How well do first-principles methods describe C8H6N2S6 (P21/c)?

Volume
- lab: 13.60 Å³/atom (150 K, diffraction)
- calculated, r2SCAN+D3(BJ)-ATM: 13.58 Å³/atom
- calculated, r2SCAN+rVV10: 13.25 Å³/atom
- calculated, r2SCAN+D3(BJ): 13.4 Å³/atom
- calculated, HSE06+D3(BJ): 13.38 Å³/atom
- calculated, rVV10: 13.3 Å³/atom
- calculated, PET-OMat-S+D3(BJ) (machine-learned potential): 12.96 Å³/atom
- calculated, HSE06+D3: 14.19 Å³/atom